Calculated properties

CaNiAs (I41md, No. 109) | r2SCAN+rVV10 | formation energy from the elements -0.90 eV/atom
Lu2YC (P63mc, No. 186) | r2SCAN+D4 | average volume per atom 23.5 Å^3/atom
chopinite Mg3(PO4)2 | DD-r2SCANH | difference between the lowest direct and fundamental band gaps (E_dir − E_g) in DD-r2SCANH 0.00 eV
Zr3C (R-3m) | DFT-r2SCAN | bulk modulus K 114 GPa
2H beta-GaSe | HSE06+D3 | theoretical direct band gap 1.73 eV | theoretical SOC-corrected band gap 1.63 eV | crystal density 5.25 g/cm^3 | energy relative to competing phases -85 meV per atom; vs measured: smallest direct gap 1.97 eV (powder, diffuse reflectance), band gap 1.94 eV (photoconductivity onset), density 5.03 g/cm³ (hexagonal)
NaLi2Mg6Ga3Te12 (I-42m, No. 121) | derived from HSE06, and from the study of doping limits (r2SCAN+rVV10, against HSE06's band edges) | energy span from the hole-doping limit to the electron-doping limit 0.61 eV
BaYAgTe3 (Cmcm) | DFT-HSE06 | theoretical VBM–CBM gap 1.36 eV
Na3CuAl4O8 (P1, No. 1) | DFT-r2SCAN | self-trapping energy for holes 1.12 eV | energy of the self-trapped hole level above the valence band maximum 2.03 eV
LaIr2Ga3 (Cmcm), (130) surface | DFT-r2SCAN | electron work function 3.75 eV
NiPd15BeBi7 (P1) | DFT-r2SCAN | shear modulus μ 22 GPa | elastic modulus 62 GPa
ScRu4Ga4 (I4mm, No. 107) | DFT-r2SCAN | average volume per atom 14.3 Å^3/atom
AgCu4ZnO8 (Cm, No. 8) | DFT-r2SCAN | formation energy from the elements -0.62 eV/atom
HfSiSe (P4/nmm), (001) surface | DFT-r2SCAN | surface energy γ 0.08 J/m^2
KAlTeSe (C2/c) | r2SCAN+rVV10 | crystal density 3.61 g/cm^3 | atomisation energy per atom 3.56 eV/atom
Mg3CdTe4 (I-42m, No. 121) | DD-r2SCANH with spin-orbit coupling | theoretical VBM–CBM gap 3.21 eV; vs measured: Mg3CdTe4 (alloy, F-43m): band gap 2.8 eV (film)
Cs2Ta(O2)ClF4 (Cmc21, No. 36) | DFT-HSE06 | theoretical direct band gap 5.20 eV | theoretical SOC-corrected band gap 5.15 eV
ScTi2Tc4 (R-3m, No. 166), (10-11) slab | DFT-r2SCAN | surface energy γ 2.76 J/m^2
BaSr3In2O6Cl2 (P21, No. 4) | DFT-HSE06 | theoretical direct band gap 3.70 eV | theoretical SOC-corrected band gap 3.70 eV
OsGa2 (Fddd), (311) surface | DFT-r2SCAN | surface energy γ 1.76 J/m^2
Ni40IrTe32 (Pm) | DFT-r2SCAN | bulk modulus K 53 GPa
Ni6Mo2Sb2O17 (R32, No. 155) | r2SCANh (remark: the magnetic order is undecided) | total magnetic moment per atom 0.00 μ_B/atom
CaMg2P2 (P-3m1) | a search for surface states (r2SCAN) | theoretical portion of the bandgap spanned by surface states 0.00 eV | theoretical extension of filled surface states into the gap from the valence band edge 0.00 eV | theoretical in-gap extent of unoccupied surface states below the bulk CBM 0.00 eV
BeNiAl4O8 (R-3m, No. 166), (01-15) slab | r2SCAN+U | surface energy γ 1.53 J/m^2
MgSe (P63/mmc, No. 194) | DFT-r2SCAN | ionisation energy of a hydrogen-like donor 21.1 meV | hydrogenic donor radius 21.6 Å | static permittivity ε_s in the screened Coulomb potential of a point charge 15.6